DFT results

According to r2SCAN, CuGa<sub>2</sub>LiSe<sub>4</sub> in I-4, #82 (species: H2O, start: crystal) has an exothermicity of the H<sub>2</sub>O uptake reaction of 0.65 eV per molecule and a H<sub>2</sub>O mass uptake (step 1) of 0.0 %. According to r2SCAN, GaPtTi in P6<sub>3</sub>/mmc, #194 has an E<sub>f</sub> of -0.90 eV atom⁻¹. According to r²SCAN+rVV10, LaSb<sub>2</sub> in Cmce, #64 has an E<sub>f</sub> of -1.04 eV atom⁻¹. Experiment gives LaSb2 (Cmce) a formation enthalpy of -276 kJ/mol, or -0.954 eV/atom (300 K, direct-reaction isoperibol calorimetry). At the r2SCAN level, Pd<sub>3</sub>Zn in Pm-3m, #221 shows a calculated density of 11.00 g/cm^3, an energy relative to competing phases of 44 meV/atom, a cohesive energy of 3.76 eV atom⁻¹ and an electronic density of states at the Fermi level N(E<sub>F</sub>) of 1.00 per eV per atom. At the r2SCAN level, RhSb<sub>3</sub>V<sub>2</sub> in R-3c, #167 shows a bulk modulus K of 103 GPa. According to HSE06, PbSn2Br6 in R-3 has a calculated smallest direct band-gap energy E<sub>g</sub>,dir of 2.90 eV. At the r2SCAN level, Fe4AsSe7 in R3 shows a magnetic moment per atom of 0.08 μ_B/atom. According to r2SCAN, Cl<sub>2</sub>MnO<sub>2</sub>Sr<sub>2</sub> in I4/mmm, #139 has a calculated smallest direct band-gap energy E<sub>g</sub>,dir of 1.89 eV.